HISS+SOC predicts that Ni substituting for V in HfV2H4 in I41/a (12.5% Ni) has a N(E) within ~0.4 eV of E$_{F}$ of 0.200 states/eV per atom.
hybrid DFT (HSE06) gives GaAl$_{2}$P$_{3}$ in C222$_{1}$ a calculated lowest direct bandgap of 2.289 eV.
SOGGA gives the neutral Se vacancy (VSe) (site 5 of 5) in Zr$_{2}$Pt$_{3}$S$_{5}$Se$_{5}$ in P3m1 (45-atom cell, from the pure elements) (remark: doubtful: it includes the strain energy of another functional's geometry) a formation energy of 2.8 eV.
r2SCAN+D3(BJ)-ATM gives the (010) surface of Y2ZnSn in P21/m (8.4 Å film) a N(E) within ~0.2 eV of E$_{F}$ of 0.866 states/eV per atom.
PET-MAD-S 1.6 (machine-learned potential) predicts that PbCd3Se3S in Cm has a formation energy from the elements of -0.7 eV per atom.
PET-OMat-S (machine-learned potential) gives HgZn2S3 in P21 a G$_{VRH}$ of 24.39 GPa, a VRH-averaged elastic modulus E of 64.55 GPa, a ν$_{VRH}$ of 0.323, a longitudinal wave speed c$_{L}$ in a polycrystal of 4.191 km s⁻¹, a transverse elastic wave velocity in the polycrystal of 2.142 km s⁻¹ and a θ$_{D}$ from elastic constants of 254.0 K.
DFT (PBEsol) gives Hf$_{2}$CoN$_{2}$ in I4/mmm a bulk modulus K of 267 GPa.
DFT (r2SCAN) gives the neutral Ga vacancy (VGa) (14-fold site) in Lu$_{5}$Ga$_{3}$O in Fmmm (36-atom cell, from the pure elements) a formation energy of 3.7 eV.
PET-MAD-S 1.6 (machine-learned potential) gives MgAgCu$_{2}$ in I4/mmm a C$_{44}$ of 71.33 GPa, a ν$_{VRH}$ of 0.292, a longitudinal wave speed c$_{L}$ in a polycrystal of 4.499 km s⁻¹, a transverse elastic wave velocity in the polycrystal of 2.438 km s⁻¹ and a θ$_{D}$ from elastic constants of 332.4 K.
DFT-LDA predicts that Mo substituting for Al (next to 6 Al and 6 Co) in Co2Al5 in P63/mmc (1 in 20) (remark: doubtful: it includes the strain energy of another functional's geometry) has an energy of substitution of 1.6 eV.
hybrid DFT (HSE06) gives Hf5CdSi4 in P4/m (middle pair) (remark: doubtful: it includes the strain energy of another functional's geometry) a pair interaction energy (negative = attractive) of -0.223 eV.
HSE12s gives a (010) film of Al2BAs3 (about 11 Å thick (on the ordered crystal's own axes)) a calculated lowest direct bandgap of 1.446 eV.
hybrid DFT (HSE06) predicts that the point defect C_O in cubic Ba₂O₆SnY in Fm3̄m (16.7% C) has a N(E) within ~0.4 eV of E$_{F}$ of 0.282 states/eV per atom.
hybrid DFT (HSE06) gives a substitutional Nb impurity at the Ta site (NbTa) in TaRuPd$_{2}$ in P4/mmm (1 in 8) a N(E) within ~0.4 eV of E$_{F}$ of 0.495 states/eV per atom.
BEEF-vdW predicts that a neutral native F interstitial (F$_{i}$) in PbReF$_{6}$ in R$\bar{3}$ (32-atom cell, from the pure elements) (remark: doubtful: it includes the strain energy of another functional's geometry) has a formation energy of -2.0 eV.
LAK predicts that zinc-blende SnGe has a volume per atom of 31 A^3/atom.
HSE06+D3(BJ) predicts that TiPt4S3Se7 in P3m1 has a N(E) within ~0.4 eV of E$_{F}$ of 0.151 states/eV per atom.
DFT (PBEsol) predicts that the (001) facet of Au$_{2}$Pd$_{3}$Sn$_{2}$ in C2/m (13.1 Å film) has a specific surface energy of 1.0 J m-2.
PET-OMat-S (machine-learned potential) gives the (100) surface of TiSiNbGe3 in C2 (4.3 Å film) a specific surface energy of 1.1 J m-2.
hybrid DFT (HSE06) gives a (100) slab of AgCu$_{4}$Al$_{2}$ (about 8 Å thick (on the ordered crystal's own axes), with Rh for the outermost Ag) a calculated energy band gap of 0.0 eV.
hybrid DFT (HSE06) predicts that a substitutional Sr impurity at the Rh site (SrRh) in WRh$_{3}$ in P6$_{3}$/mmc (8.33% Sr) has a N(E) within ~0.4 eV of E$_{F}$ of 0.556 states/eV per atom.
HLE17 predicts that a substitutional Br impurity at the Te site (BrTe) (site 1 of 2) in Sc$_{4}$SnSbTe$_{2}$ in P2/m (12.5% Br) has a N(E) within ~0.4 eV of E$_{F}$ of 0.576 states/eV per atom.
r2SCAN+rVV10 predicts that a substitutional Mg impurity at the Si site (MgSi) in CuSiO$_{3}$ in Pmma (1 in 8) (remark: not the ground state) has a unit cell dimension a of 8.278 Å, a b of 2.848 Å, a unit cell dimension c of 4.696 Å, a mean distance between the dopant and its 4 nearest neighbours of 1.926 Å and a per-atom volume change ΔV/V$_{0}$ of -1.184 %.
BEEF-vdW gives LaW8C9 in R3m (close pair) (remark: doubtful: it includes the strain energy of another functional's geometry) a pair interaction energy (negative = attractive) of -3.159 eV.
PBEsol+DMFT gives IrCo$_{3}$Si$_{2}$ in Pmc2$_{1}$ a largest screened d-shell local moment in the paramagnetic phase of 0.420 μ_B and a highest instantaneous on-site magnetic moment of the d electrons of 1.444 μ_B.
DFT (PBEsol) gives a (001) slab of LiCaAs (about 8 Å thick, with Cd for the outermost Ca) an electron affinity of 3.1 eV.
B3LYP gives Si$_{4}$AsN$_{3}$O$_{2}$ in P1 an onset energy of strong light absorption (abs. coeff. 10/μm) of 5.578 eV, an optical reflectivity at a wavelength of 589 nm of 11.59 %, a refractive index n (λ = 589 nm) of 2.032, an optical constant k at λ = 589 nm of 0.000, a refractive index n (λ = 193 nm) of 2.585 and an optical constant k at λ = 193 nm of 0.509.
DFT (r2SCAN) predicts that Hf$_{4}$TaSe$_{10}$ in P$\bar{3}$m1 has a N(E) within ~0.4 eV of E$_{F}$ of 0.185 states/eV per atom.
HISS predicts that a substitutional Ga impurity at the As site (GaAs) (5-fold site) in LaRhCoAs$_{2}$ in P4/nmm (12.5% Ga) has a N(E) within ~0.4 eV of E$_{F}$ of 0.290 states/eV per atom.
r2SCAN+rVV10 gives a substitutional Co impurity at the Fe site (CoFe) in TaRuFeAl in F$\bar{4}$3m (1 in 8) a net spin magnetic moment per cell of 1 μ_B and a maximum spin magnetic moment on a single atom of 1.103 μ_B.
DFT (r2SCAN) predicts that a substitutional Hf impurity at the vanadium site (Hf$_{V}$) in MgCu$_{2}$V$_{2}$O$_{8}$ in C2/m (1 in 4) (remark: not the ground state) has a N(E) within ~0.4 eV of E$_{F}$ of 0.117 states/eV per atom, a near-E$_{F}$ spin polarization of 92.27 %, a net spin magnetic moment per cell of 3 μ_B and a maximum spin magnetic moment on a single atom of 0.635 μ_B.
DFT (r2SCAN) gives EuCd2Sb2 in P-3m1 a magnetic moment per atom of 1.4 μB/atom. Measurements on it find a saturation moment per atom of 1.39 μB (trigonal layered, CaAl2Si2 type, single crystal, 1.8 K, SQUID magnetization).